## (H3O)2KAl3F12 in R-3m, no. 166
GW (G0W0 from r²SCAN) results
computed energy gap: 12.48 eV

## NbRu3B in Pm-3m, no. 221, no spin
DFT (r2SCAN) results
incompressibility: 284 GPa

## KFeSi2O6 in Fdd2, no. 43
r²SCAN+U results
theoretical density: 2.59 g/cm3
lab value: KFeSi2O6 (Fe-leucite, I41/a): density 2.695 g/cm³ (X-ray density)

## perovskite dysprosium chromite
DFT-PBE results
remark: 4f levels left out
computed energy gap: 1.51 eV
lab value: optical gap 3.28 eV (from a Tauc plot for a direct gap, at an unstated temperature, by diffuse reflectance, on a powder)

## CsRb2As in Pmmn, no. 59
DFT (r2SCAN) results
E_f: -0.40 eV per atom

## LuCo4B4 in P42/nmc, no. 137, no spin
DFT (r2SCAN) results
shear modulus of elasticity: 104 GPa
Young's modulus E: 275 GPa

## Cs3ReO5 in Cmcm
DFT (r2SCAN) results
theoretical density: 5.66 g/cm3
energy above the lowest-energy combination of other phases: -118 meV/atom
energy of cohesion: 4.62 eV per atom

## CsInBiSb in Pc, no. 7
r²SCAN+rVV10 results
incompressibility: 20 GPa